crystal & symmetry & case & functional & result & experiment \\
\hline
Au2CuVTe4 & P-42m & - & OFR2 & volume 28 Å³/atom & - \\
TiMoCu & P4/nmm & - & DFT (PBEsol) & lowest optical phonon at the zone centre (negative if imaginary) 119.1 cm⁻¹; resistivity from phonons at 300 K (in the basal plane) 10.75 μΩ cm; resistivity from phonons at 300 K (along c) 18.73 μΩ cm; electron-phonon coupling constant λ 0.256; electrons' mean free path at 300 K 9.939 nm & - \\
Sc3Ga4Si2 & P-62m & - & r²SCAN+SOC & volume 17 Å³/atom & - \\
Au2AgNiIn2 & C2 & (010) in-plane biaxial strain of +2% & vdW-DF3-opt2 & density of states within about 0.2 eV of the Fermi level 0.433 states/eV per atom & - \\
LaSH & P-6m2 & - & HISS & calculated smallest direct gap 3.881 eV & - \\
ZnSe & - & - & DFT (PBEsol) & volume 22 Å³/atom & volume = 22.76 Å³/atom (diffraction) \\
Pd3Zn & P-6m2 & - & optB88-vdW & energy of formation -0.3 eV/atom & - \\
Ta3W2Mo & P4/mmm & - & HSE03 & density of states within about 0.2 eV of the Fermi level 0.683 states/eV per atom & - \\